diamond (carbon)
functional: r2SCAN
calculated widest gap near the Fermi level: 4.420 eV
calculated gap between filled and empty levels: 4.420 eV
experiment: band gap = 5.45 eV (diamond)

NbW2MoSe8 [Pmm2, orthorhombic], neutral vacancy on the tungsten sublattice (site 1 of 2), supercell of 24 atoms
functional: PBEsol
density of states within about 0.4 eV of the Fermi level: 0.606 states/eV per atom

K3NaSe2O6 [P-3, trigonal]
functional: r2SCAN+D3(BJ)
mean electron mass: 1.34 m_e

NaBiCl4 [C2/m], sheet, 2 layers
functional: LDA
cleavage energy: 0.21 J/m2

TiGeSi, (001)-oriented film, roughly 9 angstroms thick, using the ordered phase's crystallographic axes
functional: vdW-DF-cx
calculated band gap: 0.00 eV

Al2NP [P3m1, trigonal], aluminum-site silicon (4-fold site), at a (0001) biaxial strain of -2% (ordered structure's axes), site fraction 1/18
functional: mBJ
remark: doubtful
net spin moment of the cell: 0.000 μB
largest spin moment on one atom: 0.000 μB

Hf3ZrO8 [Amm2], Nb substituting for Hf (site 1 of 2), 1 in 6
functional: mBJ
net spin moment of the cell: 1 μB
largest spin moment on one atom: 0.911 μB

CdCl2 [R-3m]
functional: PET-MAD-S 1.6+D3(BJ) (machine-learned potential)
volume: 24.7 Å³/atom
experiment: volume = 24.94 Å³/atom (diffraction)

boron nitride [Fmm2, orthorhombic], atomically thin sheet, 4L
functional: LDA
cleavage energy: 0.15 J/m2

Th2CeO6 [Immm, orthorhombic], neutral vacancy on the oxygen sublattice (next to 2 Ce and 2 Th), supercell of 36 atoms
functional: PBEsol
net spin moment of the cell: 2 μB
largest spin moment on one atom: 0.486 μB

ordered Mg0.25Zn0.75O [Amm2, orthorhombic]
functional: PBEsol
lattice constant a: 3.261 Å
lattice constant b: 7.785 Å
lattice constant c: 7.789 Å
density: 4.777 g/cm³
mean distance to the nearest neighbour: 1.943 Å
shortest distance between two atoms: 1.938 Å

GaAl3P2As2 [P1], neutral P-on-As antisite (next to 2 Al and 2 Ga), 32-atom cell, from the pure elements
functional: PBEsol
defect formation energy: -0.21 eV